First-principles data

Calculations on Ti(TeO₃)₂ [P3] with HSE yield a calculated bandgap energy of 4.24 eV.

Calculations on Yb₂Ni₂O₇ [Fd-3m] with r2SCAN+U yield a ΔEf of -2.05 eV/atom.

With r2SCAN+rVV10, we obtain for LiMnSb [P4/nmm] a calculated minimum direct band gap of 1.37 eV.

With GGA-PBE, we obtain for TiS₂ (titanium disulphide) [Pnnm] a mean atomic volume of 19.2 Å³/atom. When TiS2 (C2/m) is measured, the volume is 39.12 Å³/atom (diffraction).